DFT results

With MACE-MPA-0 (machine-learned potential), we obtain for InFeNiO4 (R3m) an elastic modulus C44 of 67.41 GPa, a Poisson's ratio νH in the Hill approximation of 0.340, a vL (polycrystal) of 6.043 km s⁻¹, a transverse wave speed cT in a polycrystalline solid of 2.979 km s⁻¹ and a Debye temperature derived from elastic moduli of 431.1 K. Calculations on AlB3As4 (P-6m2) with PBE+D3(BJ) yield a ρ of 3.765 g/cm^3, a mean nearest-neighbor separation of 2.077 Å, a lattice constant a of 3.596 Å, a unit-cell edge length c of 14.14 Å and a mean distance d_avg of the 3 nearest atoms from the As site of 2.077 Å. Calculations on Hg4SnSe4Te (R3m) with r²SCAN (remark: doubtful: it includes the strain energy of another functional's geometry) yield a formation energy of -0.16 eV/atom. With PBEsol, we obtain for tetragonal Cu2HgI4 (-1.2% axial strain in the [110] direction) a calculated bandgap energy of 0.51 eV. In experiments on Cu2HgI4 (I-42m), the band gap is 1.96 eV (film, optical measurement). Calculations on MgPb2S2Se (Immm) (under biaxial strain of -1.2% in the (001) plane) with revPBE yield a calculated bandgap energy of 0.53 eV. Calculations on tetragonal PbTiO3 (+0.8% axial strain in the [001] direction) with PBE yield a total energy per atom referenced to zero strain of -0.017 meV atom⁻¹ and a uniaxial stress σ (positive in tension) of 0.228 GPa. With PBE, we obtain for Ru2Co (C2/c) (with the lattice vectors of Ru2Rh) a total magnetic moment per atom of 0.32 μ_B/atom. Calculations on Al2AsP (P-4m2) with r²SCAN yield a volume of 21.6 Å³/atom. With PBEsol, we obtain for TiIrPd2Si4 (Pm) (+2% biaxial strain in the (001) plane) a volume of 14.3 Å³/atom. Calculations on Al2NP (P-4m2) (under biaxial strain of +0.8% in the (110) plane) with PBE (remark: without LO-TO splitting) yield a top zone-centre optical mode of 500 1/cm. Calculations on InHF (F-43m) with SevenNet-0 (machine-learned potential) yield a lowest q = 0 optical phonon frequency ν_opt (minus sign if imaginary) of 172.8 1/cm. Calculations on CsSbP2O8 (P-3) (+1.6% axial strain in the [0001] direction) with PBEsol yield a volume of 15.8 Å³/atom. Experimentally, unstrained CsSbP2O8 (P-3) has a volume of 15.50 Å³/atom (293 K, diffraction).